Computed values

At the PET-MAD-S 1.6 (machine-learned potential) level, ordered WGe0.25Si1.75 [Amm2] (pressure: 4 GPa) shows a V/N of 13 Å^3/atom.
According to Stillinger-Weber (force field), 4H-ZnS [P63mc] (-1.6% biaxial strain in the (0001) plane) has a V/N of 19 Å^3/atom. Experimentally, unstrained ZnS (4-layer polytype, P63mc) has a volume of 19.81 Å³/atom (diffraction).
At the GGA-PBE level, ordered Cd0.2Hg0.8S [I-4m2] shows a V/N of 27 Å^3/atom.
At the GGA-PBE level, ordered Mg2Si0.5Ge0.5 [P4/mmm] (under uniaxial strain of -3% in the [100] direction) shows a V/N of 21 Å^3/atom.